Calculated properties

Compound & Space group & observed & Theory & Result \\
\hline
ZrTl & No. 123 & - & DFT (r2SCAN) & ⟨ε$_2$^inter⟩ (800–2500 nm) 17 \\
IrZn$_7$ & No. 225 & - & DFT (r2SCAN) & Drude plasma frequency 6.28 eV; r.m.s. Fermi speed 7.36 ×10⁵ m/s; bulk resistivity × electron mean free path 10.1 ×10⁻¹⁶ Ω m² \\
UGa$_3$ & No. 221 & - & DFT (r2SCAN) & density of electronic states at ε$_F$ 0.41 per eV per atom \\
ThZn2 & P6/mmm & volume = 21.71 Å³/atom (diffraction) & DFT (r2SCAN) & volume per atom 21.4 Å^3/atom \\
nickel (Ni) & No. 194 & - & DFT (r2SCAN) & ⟨ε$_2$^inter⟩ (800–2500 nm) 44 \\
Y5Se2S5 & C2/m & - & DFT (r2SCAN) & volume-normalised absorption cross-section of a small spherical particle in water over 400–700 nm 2.3 μm²/μm³; volume-normalised absorption cross-section of a small spherical particle in water over 700–1350 nm 9.8 μm²/μm³ \\
La$_2$ScPd$_3$Ga$_4$ & No. 115 & - & DFT (r2SCAN) & average Bader charge of La 1.53 e; average Bader charge of Sc 1.46 e; average Bader charge of Pd -1.14 e; average Bader charge of Ga -0.28 e \\
Sc$_4$Pt$_2$In & No. 194 & - & DFT (r2SCAN) & bare intraband plasma frequency ħω_p 2.50 eV; minimum unscreened plasma energy over polarizations 2.19 eV; ħω of the lowest plasmon 12.76 eV; localized surface plasmon resonance quality factor −ε$_1$/ε$_2$ at 633 nm 0.34; solar absorptivity of the opaque material 43 %; visible transmittance T$_{vis}$ at a film thickness of 10 nm 41 % \\
NaPdGaO$_4$ & No. 74 & - & hybrid DFT (HSE06) & calculated band gap 2.66 eV \\
bismuth cuprate (Bi$_2$CuO$_4$) & No. 108 & - & r²SCAN+SOC & local orbital moment on Cu for spin quantisation along the c axis 0.077 μ_B; local orbital moment on O for spin quantisation along the c axis -0.004 μ_B; μ$_{orb}$ of Cu (spins ∥ a) 0.023 μ_B; μ$_{orb}$ of O (spins ∥ a) -0.001 μ_B \\
Nb$_6$MnRh & No. 139 & - & DFT (r2SCAN) & volume per atom 16.9 Å^3/atom \\
YbBi$_2$O$_4$Cl & No. 123 & - & DFT (r2SCAN) & density of states effective mass for electrons 15 mₑ; CB effective density of states at room temperature 1.5e+21 cm⁻³; splitting between the lowest CB and the next like-spin CB 0.81 eV; effective mass (holes) 5.6 mₑ; valence-band density-of-states effective mass 7.3 mₑ; valence-band effective DOS at room temperature 4.9e+20 cm⁻³ \\